[PBEsol] zinc germanium dinitride (ZnGeN2) (#166): bulk modulus K = 216 GPa
[PBEsol] B2 cobalt monoaluminide (#221), ε_biax = -0.8% in the (001) plane: ρλ perpendicular to the c-axis = 18.66 10⁻¹⁶ Ω m², ρ0 × λ (∥ c) = 14.93 10⁻¹⁶ Ω m², E_strained − E_unstrained = 1.478 meV atom⁻¹, average in-plane normal stress (+ tensile, − compressive) = -2.566 GPa
[PBEsol] Cu3Au-type Ir3Hf, ε_biax = -1.2% in the (001) plane (remark: without LO-TO splitting): highest Γ-point phonon frequency = 186 cm^-1
[PBE] IrLaSi3 (#107): density of states N(E) averaged over approximately EF ± 0.2 eV = 0.326 states/eV per atom
[PBEsol] RuNbN (#129): mean atomic volume = 11.8 Å3/atom
[PBEsol] blue gold (In2Au): mean atomic volume = 23.1 Å3/atom; vs experimental value: volume 22.91 Å³/atom (diffraction)
[PET-MAD-S 1.6 (machine-learned potential)] B2 ZrRu (Pm-3m): vL (polycrystal) = 4.944 km/s, aggregate shear-wave velocity VS = 2.603 km/s, θD from elastic constants = 333.9 K
[PBEsol] TaRuNiAl (P4mm): θD from elastic constants = 342.4 K